Crystal; Space group; Case; Theory; Remark; Result; measured
InTe; -; two-dimensional crystal; DFT (LDA); -; E_vac − E_CBM 3.96 eV; -
Mg3N2; P-3m1; -1.5% biaxial strain in the (11-20) plane; DFT-r2SCAN; -; average electron effective mass 0.21 m0; -
TiTa4Fe5; P4/mmm; -; PBEsol+SOC; -; total magnetic moment per atom 0.28 Bohr magnetons per atom; -
Ta2VO6; P42/mnm; -; DFT-PBEsol; not the ground state; enthalpy of formation -2.69 eV/atom; -
BSiPN4; R3; -; RPA@r²SCAN; -; enthalpy of formation -0.83 eV/atom; -
Sr10N4SeS3; P1; -; DFT-HSE06; -; "calculated minimum direct energy gap 1.728 eV; directionally averaged hole effective mass (harmonic mean) 2.002 m0"; -
Li2BeSn; F-43m; -; DFT-PBEsol; -; "mass per unit volume 4.021 g/cc; average nearest-neighbor distance ⟨dNN⟩ 2.668 angstrom; cell parameter a 6.162 angstrom; ⟨d⟩ from the Be site to its 8 NNs 2.668 angstrom"; -
cubic LaMn7O12; -; at 4 GPa; DFT-HSE06; -; maximum site-projected spin moment 3.935 Bohr magnetons; LaMn7O12 (monoclinic quadruple perovskite I2/m, C2/m) at ambient pressure: ordered moment = 3.86 μB (for Mn, 1.5 K, neutron powder diffraction)
SnSe2; R-3m; -; r²SCAN+D3(BJ); doubtful: two programs disagree under rev-vdW-DF2; calculated minimum direct energy gap 0.821 eV; SnSe2 (P-3m1): smallest direct gap = 1.62 eV (optical measurement)
ordered Ba0.5Sr0.5Ge2; P2/m; -; SevenNet-0 (machine-learned potential); -; "G_VRH 8.83 GPa; aggregate Young's modulus Y (VRH) 24.69 GPa; νH 0.399; polycrystalline longitudinal elastic wave velocity vl 3.181 km/s; transverse elastic wave velocity in the polycrystal 1.306 km/s; elastic Debye temperature θD 145.7 K"; -
Ta2RuCo3Ni2; Cmmm; -; DFT-PBEsol; -; enthalpy of formation -0.29 eV/atom; -
Sc6FeAg2; Amm2; -0.8% biaxial strain in the (010) plane; MACE-MPA-0 (machine-learned potential); -; volume per atom 20.8 Å³ per atom; -
Bi3GaS3Te3; Pm; -1.2% biaxial strain in the (001) plane; r²SCAN+rVV10; -; "cell parameter a 7.045 angstrom; b 4.069 angstrom; c-axis lattice parameter 10.77 angstrom; mass per unit volume 6.609 g/cc; average nearest-neighbor distance ⟨dNN⟩ 2.674 angstrom; shortest Te–neighbor distance in the first coordination shell 2.657 angstrom"; -
Os2PO5; I41/amd; -; DFT-PBEsol; -; near-Fermi-level density of states (DOS, window half-width ≈ 0.4 eV) 0.117 states/eV per atom; -
TiReS4; P-3m1; -; rev-vdW-DF2; -; "cell parameter a 3.293 angstrom; c-axis lattice parameter 23.57 angstrom; mass per unit volume 5.435 g/cc; average nearest-neighbor distance ⟨dNN⟩ 2.412 angstrom"; -
FeIrPt6; I4/mmm; -1% biaxial strain in the (001) plane; DFT-PBEsol; -; "cell parameter a 3.822 angstrom; c-axis lattice parameter 15.77 angstrom; mass per unit volume 20.45 g/cc; average nearest-neighbor distance ⟨dNN⟩ 2.685 angstrom; shortest Ir–neighbor distance in the first coordination shell 2.678 angstrom; maximum first-shell Ir–neighbour separation r_max 2.703 angstrom"; -
CuCrTe2; R-3m; at 6 GPa; DFT-PBEsol; -; total magnetic moment per atom 0.58 Bohr magnetons per atom; -
Sc2NiPd; P4/mmm; -; DFT-r2SCAN; -; "mass per unit volume 6.304 g/cc; average nearest-neighbor distance ⟨dNN⟩ 2.789 angstrom"; -
BaSrHgP2; Cmc21; -; LMBJ; -; directionally averaged hole effective mass (harmonic mean) 0.356 m0; -
Lu4ScGa5; P4/mmm; -; PET-OMat-S (machine-learned potential); without LO-TO splitting; ω_max(Γ) 203 1/cm; -
CBr3F3Ge; C2/m; at 3 GPa; rVV10; -; calculated minimum direct energy gap 2.691 eV; -
LiCd2AlTe4; I-42m; -; AM05; -; volume per atom 32.1 Å³ per atom; -
Ir4Fe; R-3m; -; MACE-MPA-0 (machine-learned potential); -; min. optical phonon freq. at Γ (imag. as negative) 63.58 1/cm; -
Mg2Cd2S2TeSe; P4/mmm; -; PET-MAD-S 1.6 (machine-learned potential); -; "elastic modulus C44 32.98 GPa; νH 0.276; polycrystalline longitudinal elastic wave velocity vl 4.719 km/s; transverse elastic wave velocity in the polycrystal 2.626 km/s; elastic Debye temperature θD 310.1 K"; -
Mn3Rh; P-4m2; -; DFT-r2SCAN; -; "near-Fermi-level density of states (DOS, window half-width ≈ 0.4 eV) 0.589 states/eV per atom; maximum site-projected spin moment 3.866 Bohr magnetons"; Mn3Rh (Pm-3m): ordered moment = 3.5 μB (for Mn, triangular structure, neutron diffraction)
Ni2CuAl4; C2/m; -; DFT-HSE06; -; volume per atom 13.7 Å³ per atom; -
Fe2InGa3Se8; C2; spins alternating (001) planes; MS-PBEl; -; total magnetic moment per atom 0.00 Bohr magnetons per atom; -
ScTi2BiO6; I4mm; -; PET-OMat-S (machine-learned potential); -; bulk modulus K 96 GPa; -
PdBr2; Pa-3; -; DFT-r2SCAN; -; "near-Fermi-level density of states (DOS, window half-width ≈ 0.4 eV) 0.647 states/eV per atom; elastic modulus C11 55.50 GPa; elastic modulus C12 72.91 GPa; elastic modulus C44 11.35 GPa"; -
Ba5P2OSe; P4/mmm; -; revTPSS; -; calculated energy gap 0.68 eV; -
HfZr2VN4; C2; spins ferromagnetic; DFT-PBEsol; -; enthalpy of formation -1.66 eV/atom; -
In3AlN2As2; Pmm2; -; PET-MAD-S 1.6 (machine-learned potential); -; volume per atom 19.8 Å³ per atom; -